Calculated properties

Mg5ZnO6 in C2/m, #12, (001) in-plane biaxial strain of -1%
functional: GGA-PBE
remark: doubtful
hole effective mass (harmonic mean over directions): 1.512 m0

2H-CuGaO2 in P63/mmc
functional: mBJ
calculated band gap E_g: 1.5 eV
experiment: CuGaO2 (delafossite): optical gap 3.6 eV (direct absorption edge)

Y3Sc2InP6 in P3m1, #156
functional: GGA-PBEsol
elastic constant C33: 152.8 GPa
elastic constant C44: 50.43 GPa
polycrystalline Poisson's ratio ν (Hill average): 0.273
longitudinal sound velocity v_l (polycrystalline): 6.024 km/s
shear sound speed (polycrystalline): 3.364 km/s
Debye temperature from elastic constants: 407.8 K

LuTaO4 in P-4m2, #115
functional: r2SCAN meta-GGA
remark: doubtful: it includes the strain energy of another functional's geometry
enthalpy of formation: -3.4 eV per atom

rock-salt CdO, under 4 GPa
functional: PET-MAD-S 1.6 (machine-learned potential)
mean atomic volume: 13 A^3/atom
experiment: CdO (Fm-3m) at ambient pressure: volume 12.94 Å³/atom (diffraction)

SrAgSCl in P4/nmm, #129
functional: r2SCAN meta-GGA
enthalpy of formation: -1.6 eV per atom

MnPtNi6 in P4/mmm, +2% uniaxial strain along [110]
functional: MACE-MPA-0 (machine-learned potential)
mean atomic volume: 12 A^3/atom

WVO4 in P21/c, #14, ferromagnetically ordered
functional: vdW-DF-cx
net spin moment: 0.1 μB per atom

tetragonal Ruddlesden-Popper Sr3Hf2O7 in I4/mmm, #139, under 1.5 GPa
functional: GGA-PBEsol
calculated band gap E_g: 3.7 eV

Hf3TiN4 in Pm-3m, #221, (001) in-plane biaxial strain of +3%
functional: optB88-vdW
density of states within about 0.2 eV of the Fermi energy: 0.411 states/eV per atom

In6P5As in Pm, #6
functional: GGA-PBEsol
minimum first-shell coordination distance d_min of In: 2.536 Å
largest In–ligand distance in the first coordination shell: 2.619 Å

RuPtPdNi in Pmmm, #47, +3% shear, axes [001] and [010]
functional: DFT-LDA
density of states within about 0.2 eV of the Fermi energy: 1.456 states/eV per atom
total energy per atom referenced to zero strain: 5.574 meV per atom
τ: 4.560 GPa